First-principles data

1. Ra2Hf6N9 (P-31m): r2SCAN meta-GGA cell volume per atom 15.1 A^3/atom
2. RbPrO₂ (R3̄m, #166): the study of doping limits (r²SCAN, against HSE06's band edges) VBM-referenced Fermi energy at the hole-doping limit 0.79 eV, CBM energy minus n-type Fermi-level pinning energy 0.61 eV
3. Hf2GeTe2 (Pnma): r²SCAN+D4 mass density 9.58 g/cm^3, energy above the lowest-energy combination of other phases 276 meV per atom, DOS(E_F) 0.16 per eV per atom
4. YSGG (P31m, #157): r2SCAN meta-GGA cell volume per atom 12.2 A^3/atom
5. Ba12Ni2Bi5Te (Pm): r²SCAN+rVV10 shear modulus μ 13 GPa, Young's modulus of elasticity 33 GPa
6. InGa₆Sb₂₉ (P3m1, #156): r²SCAN+rVV10 heat of formation -0.04 eV/atom
7. Pt₃CuBe₄ (Im3̄m, #229): MS2 mass density 13.14 g/cm^3, DOS(E_F) 0.39 per eV per atom
8. Ni₈RuPt₇ (P4/mmm, #123): r2SCAN meta-GGA heat of formation -0.09 eV/atom
9. olivine-type calcium thiosilicate(121): r2SCAN meta-GGA E_vac − E_VBM 5.58 eV
10. RbAc₆P₅Te₂(0001) (R3̄m, #166): r2SCAN meta-GGA E_vac − E_VBM 1.90 eV
11. NiPt (Fd3̄m, #227): r2SCAN meta-GGA magnetic moment 0.54 μ_B/atom [observed: Ni0.5Pt0.5 (alloy, Fm-3m): saturation moment per atom = 0.22 μB (average moment per atom)]
12. Bi2MgO6 (Pnma): r2SCAN meta-GGA heat of formation -1.31 eV/atom
13. LiGdGe₃₀Te₂₄Se₈ (Cm, #8): r²SCAN+rVV10 mass density 5.92 g/cm^3, cohesion energy 3.43 eV/atom
14. NaSc6SiBr12 (R-3): r2SCAN meta-GGA theoretical minimum direct band gap 0.55 eV
15. Ca₃Al₂Ge₂ (Immm, #71): r2SCAN meta-GGA magnetic moment 0.00 μ_B/atom
16. Li2NbO3 (Immm): r²SCAN+rVV10 heat of formation -2.58 eV/atom